Computed values

- Heusler SnVNi2 (space group Fm-3m): rev-vdW-DF2 cell volume per atom 13.6 Å³ per atom [measured: volume 13.74 Å³/atom (diffraction)]
- rock-salt NbC: MS2 cell volume per atom 11.1 Å³ per atom [measured: volume 11.16 Å³/atom (diffraction)]
- fcc Ca: HSE06+D3 cell volume per atom 40.9 Å³ per atom [measured: volume 43.63 Å³/atom (299 K, diffraction)]
- CuGd2O4 (space group I4/mmm): revPBE cell volume per atom 13.4 Å³ per atom [measured: volume 12.75 Å³/atom (diffraction)]
- Mg2EuSb2 (space group P-3m1): HSE06+D3 cell volume per atom 28.0 Å³ per atom [measured: volume 29.49 Å³/atom (diffraction)]
- CrB-type ScSi: LAK cell volume per atom 18.2 Å³ per atom
- L21 SnCuRh2: DFT-PBE cell volume per atom 15.0 Å³ per atom [measured: volume 14.51 Å³/atom (diffraction)]
- HgF2 (space group Fm-3m): r2SCANh cell volume per atom 14.1 Å³ per atom [measured: volume 14.17 Å³/atom (diffraction)]
- CaC2-type LuC2: vdW-DF3-opt2 cell volume per atom 12.6 Å³ per atom
- GdAlO3 perovskite (space group Pnma): BLYP cell volume per atom 10.9 Å³ per atom [measured: volume 10.38 Å³/atom (295 K, diffraction)]
- AlYO3 (space group Pnma): PBEsol, at 300 K with vibrations, on the crystal relaxed again in that cell volume per atom 10.2 Å³ per atom [measured: AlYO3 (P63/mmc): volume 12.34 Å³/atom (diffraction)]
- seligmannite (CuPbAsS3): DFT-PBE cell volume per atom 23.9 Å³ per atom [measured: volume 22.49 Å³/atom (diffraction)]
- malayaite (SnCaSiO5): DFT-PBEsol cell volume per atom 12.2 Å³ per atom [measured: volume 12.17 Å³/atom (diffraction)]
- monoclinic NiP2: optB86b-vdW cell volume per atom 14.6 Å³ per atom [measured: volume 14.59 Å³/atom (diffraction)]
- α-ThC2 (space group C2/c): vdW-DF2 cell volume per atom 16.9 Å³ per atom [measured: volume 14.69 Å³/atom (diffraction)]
- Na2Te (space group Fm-3m): rev-vdW-DF2 cell volume per atom 32.2 Å³ per atom [measured: volume 32.60 Å³/atom (diffraction)]
- rock-salt EuS (space group Fm-3m): DFT-PBE cell volume per atom 25.0 Å³ per atom [measured: volume 26.58 Å³/atom (diffraction)]
- C14 Fe2Sc: optB86b-vdW cell volume per atom 13.5 Å³ per atom [measured: Fe2Sc (Fd-3m): volume 14.53 Å³/atom (diffraction)]
- InGdBa2Se5 (space group Cmc2_1): DFT-PBEsol cell volume per atom 29.0 Å³ per atom [measured: volume 29.57 Å³/atom (153 K, diffraction)]
- 1T-PdTe2: RPBE cell volume per atom 26.2 Å³ per atom [measured: volume 23.90 Å³/atom (113 K, diffraction)]
- Cs2SnI6 (space group Fm-3m): DFT-HSE06 cell volume per atom 47.5 Å³ per atom [measured: volume 43.67 Å³/atom (293 K, diffraction)]
- hexagonal GaS: HSE06+D3 cell volume per atom 20.9 Å³ per atom [measured: volume 21.57 Å³/atom (diffraction)]
- AgTi2 (space group I4/mmm): r2SCAN0 cell volume per atom 16.9 Å³ per atom
- KSb5S8 (space group Pc): SCAN cell volume per atom 26.5 Å³ per atom
- BiPS4 (space group Ibca): LAK cell volume per atom 26.0 Å³ per atom [measured: volume 24.13 Å³/atom (diffraction)]
- farringtonite (Mg3P2O8): DFT-r2SCAN cell volume per atom 12.2 Å³ per atom [measured: volume 12.18 Å³/atom (diffraction)]
- Ag5CsTe3 (space group P4_2/mnm): revPBE cell volume per atom 30.3 Å³ per atom [measured: volume 27.51 Å³/atom (diffraction)]
- CsCl-type RhGd: r2SCAN+D3 cell volume per atom 20.1 Å³ per atom [measured: volume 20.27 Å³/atom (diffraction)]
- wolframite-type WMgO4: MS2 cell volume per atom 10.9 Å³ per atom [measured: volume 10.98 Å³/atom (diffraction)]
- Na6Si3OS8 (space group P2_1/c): BLYP cell volume per atom 24.1 Å³ per atom
- InZr2C MAX phase (space group P6_3/mmc): revPBE+D3 cell volume per atom 17.7 Å³ per atom
- corundum-type Ti2O3: PET-OMATPES (a learned potential that was trained on r2SCAN), at its own relaxed structure and not DFT's cell volume per atom 10.4 Å³ per atom [measured: volume 10.44 Å³/atom (diffraction)]